According to DFT-PBE, chalcopyrite CuGaSe2 (biaxial ε∥ = +3%, (001) plane) has an average volume per atom of 23.4 Å³ per atom. As measured, unstrained CuGaSe2 (I-42d) has a volume of 21.76 Å³/atom (293 K, diffraction).
According to DFT-PBE, C1 Ge1 Mo1 S1 (space group P-6m2) has a density of states within about 0.2 eV of the Fermi energy of 0.539 states/eV per atom.
At the DFT-PBE level, C (space group Cmcm) shows an average volume per atom of 6.2 Å³ per atom. As measured, C (Fd-3m) has a volume of 5.67 Å³/atom (323 K, diffraction).
At the DFT-PBEsol level, delafossite PdCoO2 (at 12 GPa) shows a density of states within about 0.2 eV of the Fermi energy of 0.169 states/eV per atom and an average electron speed at the Fermi level of 5.015 10⁵ m/s.
According to optB86b-vdW, Ge1 S4 Sb2 (space group R-3m) (biaxial ε∥ = +0.5%, (0001) plane) has a computed Eg of 0.00 eV.
According to HSE06@PBE, Ru2GeSi (space group P21) (-2.25% uniaxial strain along [010], other dimensions held) (remark: doubtful: the step to a band edge, which was taken from another method's bands, may not hold here) has a computed lowest direct bandgap of 0.300 eV. In experiments on unstrained RuSi0.5Ge0.5 (alloy, P213), the band gap is 0.2 eV (electrical transport).
According to DFT (LDA), Hf2 N3 O4 Sc3 (space group Immm) has a computed Eg of 0.23 eV.
At the SevenNet-l3i5 (machine-learned potential) level, Mo1 N1 Ti1 (space group P3m1) shows a GH of 87.88 GPa, a modulus of elasticity (Hill average) of 238.3 GPa, an elastic stiffness constant C11 of 400.0 GPa, an elastic stiffness constant C12 of 184.6 GPa, an elastic stiffness constant C13 of 213.4 GPa and an elastic stiffness constant C33 of 472.5 GPa.
At the DFT-PBE level, Nb3 O8 Ti1 (space group C2/m) shows a ΔEf of -2.68 eV per atom.
According to DFT-PBEsol, Ag2 Au1 Sn3 (space group Fmm2) (uniaxially strained by -3% along [100]) has an average lateral strain of 1.028 %.
At the DFT-PBEsol level, chalcopyrite LiInTe2 shows an elastic Debye temperature θD of 153.0 K.
According to GLLB-SC, Al1 Ga1 O3 (space group R3c) (biaxial ε∥ = +1.6%, (0001) plane) has a computed lowest direct bandgap of 5.705 eV. Measurements on Al1 Ga1 O3 (alloy, R-3c) find a band gap of 6.45 eV (film, XPS energy-loss onset).